Nb₂WC₃ (space group P-3m1), -2% biaxial strain in the (0001) plane
functional: r²SCAN
N(E) within ~0.2 eV of EF: 0.400 states/eV per atom

h-magnesium monoxide (space group P6₃/mmc), +1.5% uniaxial strain along [0001]
functional: AM05
strain energy per atom: 1.626 meV atom⁻¹
stress along the uniaxial loading direction (positive for tension): 2.892 GPa

Si₅C₄Ge (space group Imm2), -2% uniaxial strain along [010]
functional: r²SCAN
lattice parameter along the a axis: 3.159 Å
b-axis lattice constant: 16.10 Å
c-axis lattice parameter: 4.633 Å
theoretical density: 3.680 g/cm^3
mean nearest-neighbour distance: 1.934 Å
distance from silicon to the closest atom in its first coordination shell: 1.883 Å

Ni₂K₂CsF₉ (space group P6₃/mmc)
functional: PBE+U
net magnetic moment μ: 0.43 μ_B/atom

P (space group Cmce), +0.8% biaxial strain in the (010) plane
functional: DFT-LDA
computed bandgap energy: 0.00 eV
lab value: unstrained P (black phosphorus (orthorhombic), Cmce): band gap = 0.33 eV (4.4 K, scanning tunneling spectroscopy)

EuCo3Ag2 (space group P6/mmm)
functional: GGA-PBEsol
net magnetic moment μ: 1.83 μ_B/atom

Ge₂Ga₂Se₅ (space group P-3m1)
functional: rev-vdW-DF2
ΔEf: -0.35 eV per atom

1T-platinum(IV) selenide (space group P-3m1)
functional: r²SCAN
N(E) within ~0.2 eV of EF: 0.199 states/eV per atom

VSe₂ (vanadium(IV) selenide), two-dimensional crystal, +0.8% biaxial strain in its plane
functional: GGA-PBEsol
remark: not the ground state; without LO-TO splitting
highest phonon wavenumber at q = 0 (without LO–TO splitting): 361 cm⁻¹

Ga₂SbAs (space group P3m1)
functional: GGA-PBEsol
lowest zone-center optical phonon frequency (negative if imaginary): 40.34 cm⁻¹

Mo₂WZrN₄ (space group P2/m), at 4.5 GPa
functional: GGA-PBEsol
N(E) within ~0.2 eV of EF: 0.434 states/eV per atom

AuAgO (space group P4/mmm), at 2.5 GPa
functional: DFT-LDA
N(E) within ~0.2 eV of EF: 0.234 states/eV per atom
average band velocity magnitude at EF: 7.749 10⁵ m/s